First-principles data

[PBE] Al2Ga3N5 (Cm): computed largest spacing between adjacent energy levels near the Fermi level = 2.634 eV, computed highest occupied to lowest unoccupied eigenvalue gap = 2.634 eV [expt.: Al0.4Ga0.6N (alloy, wurtzite, P63mc): band gap 4.22 eV (film, 295 K, optical transmission)]
[HSE06] PdNa2C2 (P-3m1), Ir_Pd center, 1 of 6 replaced (remark: doubtful): computed largest spacing between adjacent energy levels near the Fermi level = 0.395 eV, total spin magnetic moment of the cell = 1 μ_B, maximum atom-resolved spin moment = 0.649 μ_B [expt.: undoped PdNa2C2 (P-3m1): smallest direct gap 2.09 eV (powder, diffuse reflectance)]
[HSE06] SnSb2Te4, two-dimensional crystal, biaxial strain ε∥ = +1%: computed largest spacing between adjacent energy levels near the Fermi level = 0.774 eV, computed highest occupied to lowest unoccupied eigenvalue gap = 0.774 eV
[revTPSS] GeSiC2 (P-4m2): computed largest spacing between adjacent energy levels near the Fermi level = 1.314 eV, computed highest occupied to lowest unoccupied eigenvalue gap = 1.314 eV
[rVV10] BiCl (C2/m), neutral V_Bi center (3-fold site), supercell size: 24 atoms: computed largest spacing between adjacent energy levels near the Fermi level = 0.340 eV, computed highest occupied to lowest unoccupied eigenvalue gap = 0.000 eV
[HSE03] zinc-blende HfC (F-43m): computed largest spacing between adjacent energy levels near the Fermi level = 0.787 eV, computed highest occupied to lowest unoccupied eigenvalue gap = 0.787 eV
[LDA] ZnMgO2 (P4/mmm), F_O center (next to 4 Mg and 2 Zn), 1 of 16 replaced: computed largest spacing between adjacent energy levels near the Fermi level = 1.381 eV, computed highest occupied to lowest unoccupied eigenvalue gap = 0.000 eV [expt.: Mg0.5Zn0.5O (alloy): band gap 4.5 eV (film, metastable solid solution)]
[rSCAN] Ga2S2Se (Cc), neutral Ga_i center, supercell size: 30 atoms: computed largest spacing between adjacent energy levels near the Fermi level = 1.442 eV, computed highest occupied to lowest unoccupied eigenvalue gap = 0.000 eV
[PBE] GaAlN2 (P3m1): computed largest spacing between adjacent energy levels near the Fermi level = 2.904 eV, computed highest occupied to lowest unoccupied eigenvalue gap = 2.904 eV
[HSE06] Al5P2As2Sb (Imm2), Si_P center (site 1 of 2), 1 of 6 replaced: computed largest spacing between adjacent energy levels near the Fermi level = 1.163 eV, maximum atom-resolved spin moment = 0.142 μ_B
[HSE06@PBE] Al3Ga2P3As2 (Cm): computed largest spacing between adjacent energy levels near the Fermi level = 2.092 eV, computed highest occupied to lowest unoccupied eigenvalue gap = 2.092 eV
[r2SCAN] BP, Ge_B center in a sheet, 1 of 16 replaced (remark: doubtful): computed largest spacing between adjacent energy levels near the Fermi level = 0.792 eV